[PBEsol] tetragonal YSc2InN (P4/mmm, No. 123), (100) plane strained biaxially by +3%: density of states within about 0.2 eV of the Fermi energy = 0.509 states/eV per atom, energy relative to the unstrained structure = 21.87 meV/atom, mean in-plane normal stress in the tension-positive convention = 5.952 GPa
[PBEsol] ZrSn3Se8, sheet: density of states within about 0.2 eV of the Fermi energy = 0.116 states/eV per atom
[TM] orthorhombic La2AuCu (Pmc21, No. 26): density of states within about 0.2 eV of the Fermi energy = 0.751 states/eV per atom
[PBEsol] Ti2Tl3 (Fdd2), +2.4% shear strain between [001] and [010]: density of states within about 0.2 eV of the Fermi energy = 0.718 states/eV per atom, energy relative to the unstrained structure = 1.363 meV/atom, shear stress component = 0.871 GPa
[PBEsol] monoclinic TlFeSe2 (C2/m, No. 12), -3% uniaxial strain parallel to [010] (remark: not the ground state; doubtful): density of states within about 0.2 eV of the Fermi energy = 0.665 states/eV per atom, energy relative to the unstrained structure = 6.749 meV/atom, uniaxial normal stress (compression negative) = -3.071 GPa
[r2SCAN] half-Heusler TbPtBi: density of states within about 0.2 eV of the Fermi energy = 0.333 states/eV per atom, avg. Fermi velocity vF = 0.492 10⁵ m/s, spin polarization near the Fermi level = -90.25 %, maximum site-projected spin moment = 5.857 μ_B
[WC] hexagonal MgYCu2 (P63/mmc, No. 194), 20 GPa: density of states within about 0.2 eV of the Fermi energy = 0.691 states/eV per atom
[HSE06] PtSe2 (Pnnm): density of states within about 0.2 eV of the Fermi energy = 0.333 states/eV per atom
[HSE06] monoclinic GeMnSe4 (C2/m, No. 12): density of states within about 0.2 eV of the Fermi energy = 0.120 states/eV per atom, spin polarization near the Fermi level = 47.44 %, maximum site-projected spin moment = 3.644 μ_B
[r²SCAN+SOC] tetragonal Fe5Ga (P4/mmm, No. 123): density of states within about 0.2 eV of the Fermi energy = 0.639 states/eV per atom, maximum site-projected spin moment = 2.839 μ_B, maximum absolute local orbital moment = 0.048 μ_B
[r2SCAN] rhombohedral IrCo2Ni2Al5 (R3m, No. 160): density of states within about 0.2 eV of the Fermi energy = 0.227 states/eV per atom, spin polarization near the Fermi level = 46.70 %, maximum site-projected spin moment = 1.137 μ_B
[PBEsol] cubic Cr3Sn (Pm-3n, No. 223): density of states within about 0.2 eV of the Fermi energy = 0.919 states/eV per atom, G_VRH = 97.67 GPa, Young's modulus (Voigt–Reuss–Hill average) = 254.9 GPa, C11 = 365.6 GPa, C12 = 143.3 GPa, C44 = 89.61 GPa
[optB86b-vdW] monoclinic NbW2Te6 (Cm, No. 8): density of states within about 0.2 eV of the Fermi energy = 0.486 states/eV per atom
[PBEsol] orthorhombic Ba2ZnPBi (Cmc21, No. 36): density of states within about 0.2 eV of the Fermi energy = 0.337 states/eV per atom
[r2SCAN] IrCu5 (R32), -1.5% biaxial strain in the (10-10) plane: density of states within about 0.2 eV of the Fermi energy = 0.431 states/eV per atom, energy relative to the unstrained structure = 4.344 meV/atom, mean in-plane normal stress in the tension-positive convention = -3.743 GPa
[TM] orthorhombic Ca2SrCuO4 (Cmmm, No. 65): density of states within about 0.2 eV of the Fermi energy = 0.090 states/eV per atom
[LDA] Y2Pt6Al (C2/m), +0.75% biaxial strain in the (001) plane: density of states within about 0.2 eV of the Fermi energy = 0.431 states/eV per atom
[WC] trigonal Sb2AlNAs2 (P-3m1, No. 164): density of states within about 0.2 eV of the Fermi energy = 0.261 states/eV per atom
[r2SCAN] tetragonal FePt2Ga (I4/mmm, No. 139), +1% uniaxial strain parallel to [001]: density of states within about 0.2 eV of the Fermi energy = 0.338 states/eV per atom, avg. Fermi velocity vF = 6.435 10⁵ m/s, spin polarization near the Fermi level = -35.40 %, maximum site-projected spin moment = 3.127 μ_B
[r²SCAN+rVV10] orthorhombic Li6Cu2In (Immm, No. 71), in the unit cell of Cu2Au6In: density of states within about 0.2 eV of the Fermi energy = 0.328 states/eV per atom
[LDA] BaNiO3-type barium titanium selenide (remark: doubtful): density of states within about 0.2 eV of the Fermi energy = 0.376 states/eV per atom
[HISS] orthorhombic Rh2Pd3Pt3 (C222, No. 21): density of states within about 0.2 eV of the Fermi energy = 0.920 states/eV per atom
[PBEsol] rhombohedral BaLiZnAl (R3m, No. 160): density of states within about 0.2 eV of the Fermi energy = 0.526 states/eV per atom, avg. Fermi velocity vF = 3.893 10⁵ m/s
[LDA] ZrMo3 (Immm), on the lattice of TiMo3: density of states within about 0.2 eV of the Fermi energy = 0.574 states/eV per atom, avg. Fermi velocity vF = 6.668 10⁵ m/s
[PBEsol] orthorhombic Zr5Tl (Amm2, No. 38): density of states within about 0.2 eV of the Fermi energy = 1.154 states/eV per atom, total energy with respect to the Cmmm structure = 65.34 meV/atom
[PBEsol] tetragonal WPd7 (I4/mmm, No. 139), 3 GPa: density of states within about 0.2 eV of the Fermi energy = 0.724 states/eV per atom
[r²SCAN+rVV10] trigonal In4NP2Sb (P3m1, No. 156): density of states within about 0.2 eV of the Fermi energy = 0.113 states/eV per atom
[r2SCAN] cubic tantalum phosphide (Fm-3m, No. 225): density of states within about 0.2 eV of the Fermi energy = 0.656 states/eV per atom, avg. Fermi velocity vF = 7.771 10⁵ m/s
[r2SCAN] L10 CoPt, [100], [001] shear strain component = +2.25%: density of states within about 0.2 eV of the Fermi energy = 0.757 states/eV per atom, avg. Fermi velocity vF = 4.503 10⁵ m/s, spin polarization near the Fermi level = -60.72 %, maximum site-projected spin moment = 2.169 μ_B, energy relative to the unstrained structure = 2.733 meV/atom, shear stress component = 2.833 GPa [experiment: CoPt (P4/mmm): ordered moment 1.7 μB (for Co, on a powder)]
[r²SCAN+rVV10] tetragonal TiV5W2 (I4/mmm, No. 139): density of states within about 0.2 eV of the Fermi energy = 1.443 states/eV per atom
[LDA] KFe2S2 (I4/mmm): density of states within about 0.2 eV of the Fermi energy = 0.362 states/eV per atom
[LDA] D1a WNi4, +1.2% uniaxial strain parallel to [110]: density of states within about 0.2 eV of the Fermi energy = 0.909 states/eV per atom